Calculated properties

With MACE-MPA-0 (machine-learned potential), we obtain for PdTe₂ (Pa3̄, No. 205) (remark: without LO-TO splitting) a highest phonon wavenumber at q = 0 (without LO–TO splitting) of 136 cm^-1. With MACE-MPA-0 (machine-learned potential), we obtain for NaKH₂O₂ (Pm, No. 6) a formation energy per atom of -1.42 eV per atom. Calculations on WZ AlAs (-3% biaxial strain in the (10-10) plane) with SevenNet-l3i5+D3(BJ) (machine-learned potential) yield a V/N of 22.0 Å3/atom. Experimentally, unstrained AlAs (F-43m) has a volume of 22.67 Å³/atom (diffraction). With GGA-PBEsol, we obtain for AlRu₂Mo (Fm3̄m, No. 225) (at 3 GPa) (remark: without LO-TO splitting) a highest phonon wavenumber at q = 0 (without LO–TO splitting) of 326 cm^-1. With GGA-PBE, we obtain for Ga₅NiLu₃ (P6̄2m, No. 189) (+0.5% uniaxial strain along [0001]) a DOS within ~0.2 eV of EF of 0.272 states/eV per atom, a strain energy of 0.182 meV/atom and a uniaxial stress (tension positive) of 0.721 GPa. Calculations on RuIrSi4 (R-3m) with GGA-PBEsol yield a V/N of 14.9 Å3/atom. Calculations on MnCoPt3Pd3 (P-4m2) with r²SCAN (remark: doubtful: it includes the strain energy of another functional's geometry) yield a formation energy per atom of -0.27 eV per atom. Calculations on CdNi4O7 (C2/c) with PBE+U yield a formation energy per atom of -0.84 eV per atom. With r²SCAN, we obtain for Ag3Cu4Al3 (P3m1) a formation energy per atom of 0.00 eV per atom. Calculations on a sheet of GeSnI4 (+0.75% biaxial strain in its plane) with PBE+D3(BJ) (remark: doubtful) yield an orientationally averaged effective hole mass (harmonic average) of 1.150 m₀. Calculations on HfTiO4 (C2) (-1% biaxial strain in the (001) plane) with B3LYP yield a theoretical VBM–CBM gap of 4.22 eV. In the lab, HfTiO4 (orthorhombic, Pbcn) shows an optical gap of 3.42 eV (film, annealed, indirect allowed transition, XPS Hf:Ti 0.38:0.62, optical absorption). With GW (G₀W₀@PBE), we obtain for SnK₂Cl₆ (Fm3̄m, No. 225) (+2.4% uniaxial strain along [110]) a theoretical lowest direct bandgap of 4.664 eV.